DFT results

quadruple perovskite LaRu4Cu3O12, oxygen-site fluorine, 1 in 24
functional: SevenNet-l3i5 (machine-learned potential)
substitution energy E_sub: -0.60 eV

monoclinic CoNi4(100) in C2/m, 10.6 Å film
functional: MACE-MPA-0 (machine-learned potential)
specific surface energy: 2.77 J/m²

HfNb2Mo8 in C2/m
functional: MACE-MPA-0 (machine-learned potential)
volume per atom: 16.6 Å³ per atom

PtBi2Se in R-3m
functional: r²SCAN+SOC
DOS within ~0.4 eV of EF: 0.492 states/eV per atom

2H-tantalum disulfide, tantalum-site hafnium, 12.5% Hf
functional: SCAN+rVV10
remark: doubtful: the cells may differ in a second way, such as a distortion that only some of them made, so their differences needn't come from the stated change
DOS within ~0.4 eV of EF: 0.521 states/eV per atom

monoclinic ordered BaZn2Si1.5Ge0.5O7 in Pm
functional: MACE-MPA-0 (machine-learned potential)
volume per atom: 14.9 Å³ per atom

monoclinic Sc4CuAu3Ga4 in Pm
functional: r²SCAN
E_f: -0.75 eV atom⁻¹

monoclinic In3N2P in Cc, phosphorus-site germanium, 1 in 6
functional: r²SCAN
substitution energy E_sub: 1.86 eV

orthorhombic magnesium germanium nitride in Pna21, germanium-site manganese, 1 in 8
functional: DFT-LDA
net spin magnetization integrated over the cell: 3 Bohr magnetons
largest atomic spin magnetic moment: 2.575 Bohr magnetons

triclinic ReWCr10 in P-1
functional: SCAN+rVV10
DOS within ~0.4 eV of EF: 0.757 states/eV per atom

Y3AlC3 in Pmma, Cd substituting for Al, 1 in 4
functional: HSE
substitution energy E_sub: 0.71 eV

trigonal HfZrCS in P-3m1, neutral native carbon interstitial, 32-atom cell, from the pure elements
functional: SevenNet-l3i5 (machine-learned potential)
formation enthalpy: 2.16 eV

hexagonal VNi6Ge6(10-11) in P6/mmm, 7.5 Å film
functional: r²SCAN
specific surface energy: 1.33 J/m²

hexagonal PtAg15 in P-6m2
functional: r²SCAN
DOS within ~0.4 eV of EF: 0.284 states/eV per atom

YRh2B2C, (100) slab, about 8 Å thick, with Pd for the outermost Rh
functional: GGA-PBEsol
mean nearest-neighbor separation: 1.865 angstrom
vertical distance between the top and bottom atoms: 5.748 angstrom
dNN between a substituted site and the rest of the film: 2.173 angstrom

monoclinic PdAu4In(100) in C2/m, 8.7 Å film
functional: MVS
remark: doubtful
DOS within ~0.2 eV of EF: 0.522 states/eV per atom

tetragonal ordered Cs0.5Rb0.5CdSb in P4mm, cadmium-site sodium, 1 in 8
functional: GGA-PBEsol
DOS within ~0.4 eV of EF: 0.280 states/eV per atom

L10 AuCu in P4/mmm, copper-site antimony, 1 in 16
functional: PET-OMAD-S (machine-learned potential)
substitution energy E_sub: 0.88 eV

Hf8C2N3 in C2/m, neutral C vacancy, 26-atom cell, from the pure elements
functional: GGA-PBEsol
formation enthalpy: 1.78 eV

In3Ga5As7Sb in P1, Al substituting for Ga (site 2 of 5), 1 in 10
functional: LC-ωPBE
calculated largest eigenvalue gap in the neighborhood of the Fermi level: 4.748 eV
calculated energy separation between the highest filled and lowest empty states: 4.748 eV

Hf2Zr2VSe10 in C2/m
functional: r²SCAN+D3(BJ)
mean spacing of neighbouring layers: 6.088 angstrom

tetragonal Ti5CuAl4 in P4/mmm, neutral copper monovacancy, 40-atom cell, from the pure elements
functional: DFT-LDA
remark: doubtful: it includes the strain energy of another functional's geometry
formation enthalpy: 1.93 eV

tetragonal dizirconium silicide in I4/mcm, zirconium-site niobium, 1 in 16
functional: mBEEF
remark: doubtful: it includes the strain energy of another functional's geometry
substitution energy E_sub: 0.37 eV

rhombohedral Fe7Ni in R-3m, neutral nickel monovacancy, 32-atom cell
functional: GGA-PBEsol
mean radial displacement of the defect's first coordination shell (positive outward): -0.084 angstrom
largest host-atom relaxation distance: 0.088 angstrom

triclinic Pt4Cu5Al in P-1
functional: HISS
DOS within ~0.4 eV of EF: 0.215 states/eV per atom

RhCo2 in Fd-3m, neutral Co vacancy, 24-atom cell, Co-rich
functional: r²SCAN
formation enthalpy: 1.16 eV

tetragonal Ta3S2 in I4/mmm
functional: r²SCAN+D3(BJ)
length of lattice vector a: 3.305 angstrom
lattice parameter c: 15.52 angstrom

rhombohedral Hf2WCr3 in R-3m, neutral chromium monovacancy, 24-atom cell
functional: DFT-LDA
DOS within ~0.4 eV of EF: 0.970 states/eV per atom

NbPdZn2 in P4/mmm, (110) surface, 4.1 Å film
functional: rMS-RPBEl
remark: doubtful: it includes the strain energy of another functional's geometry
specific surface energy: 1.52 J/m²

monoclinic ordered MgSnP1.5As0.5 in C2, magnesium-site gold, 1 in 12
functional: optB88-vdW
remark: doubtful: it includes the strain energy of another functional's geometry
substitution energy E_sub: 2.13 eV

trigonal GeBi4Te7 in P-3m1, bismuth-site magnesium (site 1 of 2), 1 in 12
functional: rev-vdW-DF2
calculated largest eigenvalue gap in the neighborhood of the Fermi level: 0.528 eV
calculated energy separation between the highest filled and lowest empty states: 0.000 eV
lab value: undoped GeBi4Te7 (P-3m1): band gap 0.21 eV (powder, temperature dependence of resistivity in the intrinsic region)

orthorhombic EuIrSn2(010) in Cmcm, 5.5 Å film
functional: HSE
calculated band-gap energy: 0.00 eV